Simulation summary

Rh2Ta (space group #63)
functional: r2SCAN
density of states within about 0.2 eV of the Fermi level: 0.637 states/eV per atom

GaCd5Mn2 (space group #55)
functional: PBEsol
remark: without LO-TO splitting
highest zone-center phonon: 176 cm-1

Co4PdSi5 (space group P4/m)
functional: SOGGA
magnetic moment: 0.10 μB/atom

Sn2In6Ba (space group #123)
functional: PET-OMAD-S (machine-learned potential)
remark: doubtful: it relaxed to a cell whose proportions differ from the given one's by over 8%
lowest optical phonon at the zone centre (negative if imaginary): 23.13 cm⁻¹

ZnSr3O4 (space group #38)
functional: HSE06
remark: doubtful: two programs disagree under PBEsol
volume: 19.6 Å³/atom

Pt5Cr (space group #123), -0.5% (001) biaxial strain
functional: vdW-DF2
magnetic moment: 0.17 μB/atom

SnAu2Sb (space group #123)
functional: rMS-RPBEl
volume: 22.8 Å³/atom

Ni5MnP (space group #123)
functional: MACE-MPA-0 (machine-learned potential)
volume: 11.7 Å³/atom

Ga2MgSiN4 (space group #121)
functional: TASK
hole mass (harmonic mean over directions): 0.980 m_e

Y2O3 (space group #60)
functional: PBEsol
calculated smallest direct gap: 4.281 eV
experimental value: Y2O3 (cubic, Ia-3): band gap 5.6 eV

anticotunnite Li2O
functional: DD-PBE0
onset of strong absorption (10 per μm): 9.191 eV
reflectance at 589 nm: 5.100 %
refractive index at 589 nm: 1.583
extinction coefficient at 589 nm: 0.000
refractive index at 193 nm: 1.720
extinction coefficient at 193 nm: 0.000
experimental value: Li2O (antifluorite (C1), Fm-3m): refractive index 1.644 (at 589 nm)

HfZrTiWS8 (space group P2/m)
functional: rev-vdW-DF2
volume: 20.0 Å³/atom

Al2Os3Cr (space group #65)
functional: LDA
density of states within about 0.2 eV of the Fermi level: 0.749 states/eV per atom
largest spin moment on one atom: 0.000 μB

V2Ti2Si2C (space group #8)
functional: r2SCAN
density of states within about 0.2 eV of the Fermi level: 0.596 states/eV per atom

Au9CuNi2 (space group Cmmm)
functional: r2SCAN
formation energy: 0.02 eV/atom

3R-GaAgO2, +1.6% strain along [0001], no Poisson relaxation
functional: r2SCAN
remark: doubtful
hole mass (harmonic mean over directions): 0.729 m_e

MgNa2SiS4 (space group #121)
functional: PET-MAD-S 1.6+D3(BJ) (machine-learned potential)
bulk modulus: 38 GPa

Cu7VGe2 (space group #139)
functional: MACE-MPA-0 (machine-learned potential)
volume: 14.4 Å³/atom

TaPt3 (space group Pm-3m), +2% biaxial strain in the (110) plane
functional: SevenNet-0 (machine-learned potential)
volume: 16.3 Å³/atom
experimental value: unstrained TaPt3 (Pmmn): volume 15.39 Å³/atom (diffraction)

Ag2YbLiSb2 (space group #164), +1.5% (0001) biaxial strain
functional: v2-sregTM
density of states within about 0.2 eV of the Fermi level: 0.111 states/eV per atom

TaAu3 (space group P-6m2)
functional: r2SCAN
formation energy: -0.01 eV/atom

Sn3Zn3S4Se2 (space group #12)
functional: HSE06
calculated band gap: 0.00 eV

rock-salt TiC (space group #225), -1% axial strain in the [110] direction
functional: PBEsol
volume: 9.8 Å³/atom
experimental value: unstrained TiC (Fm-3m): volume 10.13 Å³/atom (diffraction)

YAgS2 (space group #160)
functional: TASK
hole mass (harmonic mean over directions): 0.732 m_e
median energy of the optical transitions: 6.890 eV